First-principles data

Crystal & Space group & System & Method & Remark & Result & measured \\
\hline
CuAu-ordered Al$_{0.5}$Ga$_{0.5}$As & - & under biaxial strain of -1.5% in the (110) plane & PBE & - & strain-induced change in total energy 3.699 meV per atom; average of the two in-plane principal stresses (tension taken as positive) -1.663 GPa & - \\
monoclinic ordered Si$_{0.5}$Ge$_{0.5}$ & Cm, No. 8 & - & GFN1-xTB (tight binding) & without LO-TO splitting & top zone-centre optical mode 429 1/cm & Si0.5Ge0.5 (diamond-type random alloy, Fd-3m): highest zone-centre phonon = 490 cm⁻¹ (film, 300 K, Raman scattering) \\